rhombohedral Li2GeMoO6 (space group R-3, no. 148), P = 2 GPa by r2SCAN => volume 9.4 A^3/atom
monoclinic CaHfH6 (space group C2/m, no. 12) by RPBE => volume 8.3 A^3/atom
beta′-AgCd by LDA => volume 17.5 A^3/atom; vs experimental value: volume 18.46 Å³/atom (diffraction)
cubic SRO, P = 7.5 GPa by PBEsol => volume 11.5 A^3/atom; vs experimental value: SrRuO3 (Pnma) at ambient pressure: volume 12.08 Å³/atom (diffraction)
tetragonal Sr2FeO2Br2 (space group I4/mmm, no. 139) by PBE+D3(BJ) => volume 19.4 A^3/atom
Ta2NbN3 (space group P-6), -0.5% biaxial strain in the (10-10) plane by PET-OMAD-S (machine-learned potential) => volume 11.2 A^3/atom
orthorhombic CdSSe4 (space group Pmn2_1, no. 31), uniaxial [100] strain of +0.8% by r2SCAN+D3(BJ) => volume 31.9 A^3/atom
Ruddlesden-Popper strontium orthotitanate (space group I4/mmm, no. 139), biaxially strained by -2% in the (110) plane by LAK => volume 13.6 A^3/atom; vs experimental value: unstrained Sr2TiO4 (I4/mmm): volume 13.58 Å³/atom (diffraction)
monoclinic ZrMoO5 (space group Pm, no. 6), biaxially strained by -1% in the (010) plane by PBE => volume 13.8 A^3/atom
tetragonal LiAgGa2S4 (space group I-42m, no. 121), biaxially strained by +2.4% in the (001) plane by PET-OMat-S+D3(BJ) (machine-learned potential) => volume 20.6 A^3/atom
tetragonal YIn2AlN4 (space group I4/mmm, no. 139), P = 2 GPa by MACE-MPA-0+D3(BJ) (machine-learned potential) => volume 12.1 A^3/atom
tetragonal HfWO5 (space group I4mm, no. 107) by PET-OMAD-S+D3(BJ) (machine-learned potential) => volume 19.0 A^3/atom